Simulation summary

HSE06 hybrid DFT run on K4GaI5 in I4, on the lattice of Rb4GaI5 finished: calculated energy band gap = 4.16 eV
DFT-LDA run on AgSn2Te3 in Immm finished: bulk modulus = 59 GPa
r2SCAN meta-GGA run on InMnGaF6 in P312, no. 149, -3% equibiaxial strain in (0001) (remark: doubtful: two programs disagree under PBEsol) finished: calculated energy band gap = 2.98 eV
DFT (PBEsol) run on BeCdZn2S4 in R3m, no. 160 finished: E_f = -0.78 eV atom⁻¹
vdW-DF-C09 run on Hf3Te2 in I4/mmm, no. 139 finished: density of states N(E) averaged over approximately E_F ± 0.2 eV = 0.549 states/eV per atom
r²SCAN+rVV10 run on Mg2LaBiO6 in R-3, no. 148 finished: average volume per atom = 13.6 Å³ per atom
DFT (PBEsol) run on K3Na3O2S in Cm, no. 8 finished: transverse elastic wave velocity in the polycrystal = 2.294 km/s, Debye characteristic temperature from elastic data = 264.1 K
r2SCAN meta-GGA run on MnFe2Pt in R-3m, on the lattice of MnFe2Ni finished: wavenumber of the lowest-lying optical phonon at the Brillouin zone centre (negative if imaginary) = 89.39 1/cm
DFT (PBEsol) run on Au2Sn3In in P-6m2 finished: bulk modulus = 59 GPa
PET-OMat-S+D3(BJ) (machine-learned potential) run on Sc2CuAgSe4 in Cm, no. 8 finished: transverse elastic wave velocity in the polycrystal = 1.967 km/s, Debye characteristic temperature from elastic data = 237.1 K
PET-OMAD-S (machine-learned potential) run on monteponite (CdO) finished: average volume per atom = 13.0 Å³ per atom; vs observed: volume 12.94 Å³/atom (diffraction)
HSE06 hybrid DFT run on InGa5P4As2 in P3m1, no. 156, at the lattice parameters of InAl5P4As2 finished: calculated energy band gap = 1.19 eV
DFT (PBEsol) run on BaSrSbF in P4/nmm, no. 129 (remark: doubtful) finished: mean high-frequency relative permittivity = 6.989, directionally averaged long-wavelength refractive index = 2.644
MACE-MPA-0 (machine-learned potential) run on ordered PbGe3.5Si0.5 in Cm, no. 8 finished: Debye characteristic temperature from elastic data = 218.8 K
DFT (PBEsol) run on MoAlB4 in Immm, no. 71 (remark: without LO-TO splitting) finished: highest optical phonon frequency at Γ = 1007 1/cm
r²SCAN+D3(BJ) run on 3R-MoSe2 in R3m, +1.5% uniaxial strain along [11-20] finished: wavenumber of the lowest-lying optical phonon at the Brillouin zone centre (negative if imaginary) = 169.5 1/cm
PBEsol+D3(BJ) run on Sr6AsN in C2/m, no. 12, -3% [100] uniaxial strain finished: density of states N(E) averaged over approximately E_F ± 0.2 eV = 0.833 states/eV per atom
r2SCAN meta-GGA run on Cu5NiSn3Sb3 in R3 finished: calculated density = 8.152 g/cm3, mean nearest-neighbour distance = 2.566 Å, lattice constant a = 7.150 Å, c lattice constant = 15.15 Å, average bond length from Ni to its 8 closest atoms = 2.612 Å, average bond length from Cu to its 8 closest atoms = 2.664 Å
HSE06 hybrid DFT run on Zr2PdSb3 in P-4m2, no. 115 finished: wavenumber of the lowest-lying optical phonon at the Brillouin zone centre (negative if imaginary) = 56.96 1/cm
DFT (PBEsol) run on cinnabar-type HgSe (remark: without LO-TO splitting) finished: highest optical phonon frequency at Γ = 210 1/cm; vs observed: HgSe (F-43m): highest zone-centre phonon 132 cm⁻¹ (far-infrared reflectivity)
r2SCAN meta-GGA run on SrLuAgSe3 in C2/m, no. 12 finished: calculated density = 6.572 g/cm3, mean nearest-neighbour distance = 2.794 Å, lattice constant a = 17.90 Å, lattice parameter b = 4.082 Å, c lattice constant = 8.624 Å, angle β between the conventional lattice vectors a and c = 103.1 deg
DFT (PBEsol) run on ScCdNi4 in F-43m, no. 216 finished: wavenumber of the lowest-lying optical phonon at the Brillouin zone centre (negative if imaginary) = 132.0 1/cm
SevenNet-0 (machine-learned potential) run on BeLiVO4 in I-4, no. 82, +0.75% equibiaxial strain in (100) finished: elastic strain energy = 0.373 meV/atom, average of the two in-plane principal stresses (tension taken as positive) = 0.688 GPa
DFT-LDA run on Ba2Ta2Se2OF2 in I4/mmm, no. 139 finished: density of states N(E) averaged over approximately E_F ± 0.2 eV = 0.403 states/eV per atom